## SnIn in #123, uniaxial [100] strain of +2%
DFT (r2SCAN) results
remark: doubtful: the k-mesh, or the interpolation on it, may be too coarse; without LO-TO splitting
top zone-centre optical mode: 80 cm-1

## CrHf<sub>2</sub>N<sub>3</sub> in #71, -1.5% biaxial strain parallel to (001)
DFT (r2SCAN) results
remark: without LO-TO splitting
top zone-centre optical mode: 667 cm-1

## PtV<sub>5</sub> in #65
MACE-MPA-0 (machine-learned potential) results
remark: without LO-TO splitting
top zone-centre optical mode: 260 cm-1

## AlGa<sub>2</sub>As<sub>3</sub> in #20
PET-OMat-S (machine-learned potential) results
remark: without LO-TO splitting
top zone-centre optical mode: 349 cm-1

## TiNb2CN2 in Cm
DFT (PBEsol) results
remark: without LO-TO splitting
top zone-centre optical mode: 642 cm-1

## SnGeSSe<sub>3</sub> in #156
PET-OMat-S+D3(BJ) (machine-learned potential) results
remark: without LO-TO splitting
top zone-centre optical mode: 326 cm-1

## Rh<sub>2</sub>MoW in #47
hybrid DFT (HSE06) results
remark: without LO-TO splitting
top zone-centre optical mode: 250 cm-1

## NbTiC in P4/nmm
PET-MAD-S 1.6 (machine-learned potential) results
remark: without LO-TO splitting
top zone-centre optical mode: 634 cm-1

## delafossite silver indium oxide, uniaxial [1-100] strain of +2.4%
HSEsol results
remark: without LO-TO splitting
top zone-centre optical mode: 633 cm-1
lab value: unstrained AgInO2 (3-layer polytype, R-3m): highest zone-centre phonon = 614 cm⁻¹ (powder, Raman)

## PtPdCl<sub>6</sub> in #148
DFT (r2SCAN) results
remark: without LO-TO splitting
top zone-centre optical mode: 302 cm-1

## SnRuIrTi in #119
DFT (PBEsol) results
remark: without LO-TO splitting
top zone-centre optical mode: 243 cm-1

## GaMn<sub>2</sub>Si in #123
hybrid DFT (HSE06) results
remark: doubtful; without LO-TO splitting
top zone-centre optical mode: 214 cm-1

## Cd<sub>2</sub>Si<sub>2</sub>AsP<sub>3</sub> in #5, fixed Cd<sub>2</sub>Ge<sub>2</sub>AsP<sub>3</sub> cell
hybrid DFT (HSE06) results
remark: without LO-TO splitting
top zone-centre optical mode: 446 cm-1

## MoNa<sub>2</sub>Br<sub>6</sub> in #148, uniaxial [11-20] strain of -4.5%
rVV10 results
remark: without LO-TO splitting
top zone-centre optical mode: 224 cm-1

## CuAuTa in #187
hybrid DFT (HSE06) results
remark: without LO-TO splitting
top zone-centre optical mode: 217 cm-1

## ZnSr<sub>4</sub> in #221
DFT-LDA results
remark: without LO-TO splitting
top zone-centre optical mode: 167 cm-1